DFT results

Compound	Symmetry	Case	Method	Remark	Result	lab value
C8H8Fe2N8O4S2	P-1	-	HSE06+D3(BJ)	-	mean atomic volume 12.4 Å^3/atom	volume 12.20 Å³/atom (183 K, diffraction)
Na3Mn2SbO6	C2/m	-	r2SCAN meta-GGA	-	mean atomic volume 11.6 Å^3/atom	volume 11.72 Å³/atom (298 K, diffraction)
barium dysprosium bismuth oxide (Ba2DyBiO6)	Fm-3m	at 4 GPa	DFT (PBEsol)	-	mean atomic volume 15.4 Å^3/atom	Ba2DyBiO6 (Fm-3m) at ambient pressure: volume 15.81 Å³/atom (diffraction)
LaYZn2Ga2	P-3m1	-	r2SCAN meta-GGA	-	theoretical band gap 0.00 eV	-
Ta4TiV3Fe4 intermetallic	P2/m	-	DFT-LDA	doubtful: it includes the strain energy of another functional's geometry	E_f -0.26 eV per atom	-
Lu3PdNi2	P4/mmm	on the lattice of Sc3PdNi2	r2SCAN meta-GGA	-	bulk modulus B 167 GPa	-
lanthanum bismuth iron oxide (LaBiFe2O6)	Pmn2_1	-	DFT (PBEsol)	doubtful	E_f -1.89 eV per atom	-
fluorite-type PtSn2	Fm-3m	+1.5% biaxial strain in the (111) plane	GW (G0W0 from PBE)	-	DOS within ~0.2 eV of E_F 0.357 states/eV per atom; average Fermi velocity 8.286 10⁵ m/s	-
Hf2NbGa	Cmcm	on the lattice of Hf2NbAl	PET-OMat-S (machine-learned potential)	-	VRH shear modulus G 42.68 GPa; Hill-averaged Young's modulus 114.0 GPa; isotropic Poisson ratio (VRH) 0.335; isotropic aggregate V_P 3.947 km s⁻¹; polycrystalline shear wave velocity 1.965 km s⁻¹; Θ_D (elastic) 243.8 K	-
C4Si	R3m	-1.2% uniaxial strain along [0001]	HSE06 hybrid DFT	-	theoretical band gap 2.55 eV	-
barium lanthanum silver sulfide (BaLaAgS3)	Cmcm	-	r²SCAN-L	-	mean atomic volume 26.1 Å^3/atom	-
Sr4N4ClF	C2	-	SevenNet-l3i5 (machine-learned potential)	without LO-TO splitting	highest phonon wavenumber at q = 0 (without LO–TO splitting) 1145 cm⁻¹	-
ScMn2Ga4 intermetallic	I4/mmm	-	HSE06 hybrid DFT	-	DOS within ~0.2 eV of E_F 0.440 states/eV per atom; spin polarization near E_F -3.45 %; largest single-site spin moment (m_max) 4.047 μ_B	-
Sr4Ga6O12S	I-43m	-	PET-OMat-S (machine-learned potential)	-	mean atomic volume 19.1 Å^3/atom	-
NiPtAl2	P4/mmm	on the lattice of RhPtAl2	DFT (PBEsol)	-	theoretical band gap 0.00 eV	-
β-tin Si	-	-	r²SCAN+D4	doubtful	k (589 nm) 4.375	-
Y3PdIn5	P-62m	+0.75% uniaxial strain along [1-100]	HISS	-	mean atomic volume 23.9 Å^3/atom	-
CoBiO3	Pm-3m	-	r2SCAN meta-GGA	-	mean atomic volume 10.7 Å^3/atom	-
MgCdH4F8	F222	-	SevenNet-0+D3(BJ) (machine-learned potential)	without LO-TO splitting	highest phonon wavenumber at q = 0 (without LO–TO splitting) 1697 cm⁻¹	-
indium gallium aluminum antimonide (InGa2AlSb4)	Aem2	-	r2SCAN meta-GGA	-	mean atomic volume 30.5 Å^3/atom	-
tin cadmium zinc selenide (Sn2CdZnSe4)	I-42m	-	DFT-LDA	-	theoretical direct gap E_g,dir 0.340 eV	-
Nb3VRh4 intermetallic	I4/mmm	-	DFT (PBEsol)	-	E_f -0.40 eV per atom	-
lead cadmium tin selenide (Pb2CdSnSe4)	R-3m	-	DFT (PBEsol)	-	E_f -0.50 eV per atom	-
cesium lithium scandium chloride (Cs2LiScCl6)	Fm-3m	-	TPSS	doubtful	hole effective mass m_h* harmonically averaged over directions 1.606 m₀	-
SrHOCl	C2/m	-	DD-r²SCANH	-	theoretical direct gap E_g,dir 8.333 eV	-
Zr5Ge3	P63/mcm	-	PET-MAD-S 1.6 (machine-learned potential)	-	mean atomic volume 19.9 Å^3/atom	-
NbW2S2Se4	P3m1	-	BEEF-vdW	-	E_f -0.69 eV per atom	-
lanthanum ruthenium germanide (La3Ru2Ge3)	C2/m	-	r²SCAN+D3(BJ)	-	DOS within ~0.2 eV of E_F 0.492 states/eV per atom	-
Hf2Ti2Al3 intermetallic	P6/mmm	+1.5% uniaxial strain along [1-100]	AM05	-	DOS within ~0.2 eV of E_F 0.504 states/eV per atom	-
strontium calcium rhodium oxide (SrCaRh2O6)	C2/m	-	HSE06 hybrid DFT	-	DOS within ~0.4 eV of E_F 0.100 states/eV per atom; spin polarization near E_F -97.13 %; largest single-site spin moment (m_max) 0.576 μ_B	-
manganese nickel vanadium oxide (MnNiV2O7)	C2	-3% uniaxial strain along [001]	MACE-MPA-0 (machine-learned potential)	not the ground state	mean atomic volume 12.7 Å^3/atom	-
InAl5As5Sb	Cm	+1.6% uniaxial strain along [010], other dimensions held	MS1	-	theoretical band gap 1.51 eV	-